Simulation summary

Calculations on cubic barium tin oxide (Pm-3m) with DFT-LDA yield a longitudinal sound velocity v_l (polycrystalline) of 6.423 km s⁻¹, a polycrystalline shear wave velocity of 3.759 km s⁻¹ and a Debye temperature from elastic constants of 520.1 K. In the lab, it shows a longitudinal speed of sound of 6.37 km/s (at 95% of full density, at room temperature, by ultrasonic pulse-echo, on a polycrystal), a transverse speed of sound of 3.814 km/s (polycrystal, 95% dense, ultrasonic pulse-echo) and a Debye temperature of 522 K (cubic, ceramic, from elastic constants, about 95% dense, ultrasonic pulse-echo).
With DFT (PBEsol), we obtain for CoAlO3 (R-3) a computed E_gap of 1.2 eV.
Calculations on Ta2VC3 (C2/c) with r2SCAN+rVV10 yield a N(E) within ~0.4 eV of E_F of 0.420 states/eV per atom.
With optB86b-vdW, we obtain for a (001)-oriented film of copper (~11 Å thick, outermost Cu replaced by Pt) a work function φ of 5.9 eV.
With HSEsol, we obtain for a neutral V_Ge center (4-fold site) in ordered Ge2Sn0.5Si0.5N4 (R3m) (28 atoms per supercell) (remark: doubtful: the moment doesn't fit the electron count, so bands are partly filled on this k-mesh) a computed maximum bandgap in the neighbourhood of the Fermi energy of 1.771 eV, a computed electronic gap between occupied and empty levels of 0.000 eV, a cell spin magnetic moment of 1.5 Bohr magnetons and a highest spin magnetic moment among all atomic sites of 0.582 Bohr magnetons.
With optB88-vdW, we obtain for a sheet of HfTe2 (P-3m1) (4 layers) a N(E) within ~0.2 eV of E_F of 0.276 states/eV per atom.
Calculations on AlNi (P4/mmm) with EAM (force field) (remark: doubtful: the cell and its end members may not have kept one structure) yield a ΔH_mix from the Fm-3m end members Ni and Al of -605.9 meV per atom.
Calculations on a Te_Br center in matlockite-type SrFBr (1 in every 8 substituted) with DFT (PBE) yield a cell spin magnetic moment of 1 Bohr magnetons and a highest spin magnetic moment among all atomic sites of 0.315 Bohr magnetons.
With DFT (PBEsol), we obtain for the gallium orthophosphate(100) surface (I-4) (thickness t = 7.4 Å) an average nearest-neighbor distance of 1.590 Å, a distance between the top and bottom atomic planes of the slab of 6.732 Å and a minimum distance between any two atoms of 1.461 Å.
With DFT (PBEsol), we obtain for the B2 AuMg(110) surface (Pm-3m) (thickness t = 4.6 Å) a work function φ of 4.0 eV.
With SevenNet-l3i5+D3(BJ) (machine-learned potential), we obtain for the 2H-copper indium oxide(11-20) surface (thickness t = 8.3 Å) a surface formation energy of 1.0 J/m2.
With r2SCAN meta-GGA, we obtain for SiGeO4 (P63) (remark: doubtful: the cell and its end members may not have kept one structure) a SiO2–GeO2 mixing energy (P6322 endmembers as reference) of 9.935 meV per atom.
With PET-MAD-S 1.6 (machine-learned potential), we obtain for the Al2AsBi(11-20) surface (R3m) (thickness t = 6.4 Å) a surface formation energy of 0.6 J/m2.
Calculations on rock-salt yttrium antimonide with DFT (PBE) yield a lattice parameter along the a axis of 6.206 Å. Experimentally, it has a = 6.163 Å (rock salt, powder XRD refinement).
Calculations on the (010) surface of NiAg2Cu2Al5 (Cm) (4.1 Å film) with DFT (PBEsol) yield a surface formation energy of 1.4 J/m2.
Calculations on Ni2GeSi (P21) with DFT (PBE) yield a N(E) within ~0.2 eV of E_F of 0.367 states/eV per atom.
Calculations on Zr2NbN3 (P-3m1) with PET-OMat-S (machine-learned potential) yield a formation energy per atom of -1.5 eV atom⁻¹.
With DFT (PBE), we obtain for the H-lanthanum borate(010) surface (thickness t = 7.7 Å) an E_vac − E_VBM of 6.2 eV.
With DFT (PBEsol), we obtain for the NaInTe2(101) surface (I4/mcm) (thickness t = 10.8 Å) a computed E_gap of 0.9 eV.
With PBE+rVV10L, we obtain for a two-dimensional (2D) nanosheet of 1T-titanium diselenide (layer count 1) (remark: doubtful: it includes the strain energy of another functional's geometry) a formation energy per atom of -1.1 eV atom⁻¹.
With DFT (PBEsol), we obtain for the ordered Rb0.5Li0.5F(001) surface (C2/c) (thickness t = 7.7 Å) an average nearest-neighbor distance of 2.030 Å, a distance between the top and bottom atomic planes of the slab of 6.628 Å and a minimum distance between any two atoms of 1.747 Å.
With r2SCAN meta-GGA, we obtain for cesium-I a lattice parameter along the a axis of 6.249 Å, a calculated density of 1.809 g/cm3, an average nearest-neighbor distance of 5.412 Å and an avg. distance from Cs to its 8 NNs of 5.412 Å. Measurements on it find a = 6.141 Å (bcc, 293 K) and a density of 1.9 g/cm³ (at STP).
With PBE+D3, we obtain for the In2GaP3(100) surface (I-4m2) (thickness t = 4.1 Å) an electron affinity of 3.7 eV.
Calculations on a neutral O vacancy (next to 1 Al, 2 Ga and 1 Mg) in MgGaAlO4 (Imma) (28-atom cell) with HSE06@PBE yield a computed maximum bandgap in the neighbourhood of the Fermi energy of 2.975 eV and a computed electronic gap between occupied and empty levels of 2.975 eV.
With r2SCAN meta-GGA, we obtain for a two-dimensional (2D) nanosheet of NbWS4 (Pm) (4L) a computed E_gap of 0.0 eV.
Calculations on the Ru2Pt(001) surface (Immm) (thickness t = 16.5 Å) with DFT-LDA yield a N(E) within ~0.2 eV of E_F of 1.352 states/eV per atom.
Calculations on CdAgAsO4 (Cmcm) with DFT-LDA yield a formation energy per atom of -1.1 eV atom⁻¹.
With HSE06 hybrid DFT, we obtain for a neutral Si_Ge center (4-fold site) in ordered Ge1.5Si1.5N4 (Imm2) (28 atoms per supercell) a computed maximum bandgap in the neighbourhood of the Fermi energy of 3.143 eV and a computed electronic gap between occupied and empty levels of 3.143 eV.
With DFT (PBEsol), we obtain for the cobalt aluminide(001) surface (C2/m) (thickness t = 7.8 Å) a N(E) within ~0.2 eV of E_F of 0.831 states/eV per atom, a near-E_F spin polarization of -12.02 % and a highest spin magnetic moment among all atomic sites of 0.466 Bohr magnetons.
With rev-vdW-DF2, we obtain for a two-dimensional (2D) nanosheet of ZrPtS2Se2 (Pm) (2L) a computed minimum direct energy gap of 0.790 eV.
With DFT (PBEsol), we obtain for a S_N center (next to 2 Al and 2 Ga) in GaAl2N3 (Cmc2_1) (1 in every 18 substituted) a substitutional energy of 3.6 eV.
Calculations on the GST124(10-11) surface (R-3m) (thickness t = 3.7 Å) with DFT (PBEsol) yield a work function φ of 4.9 eV.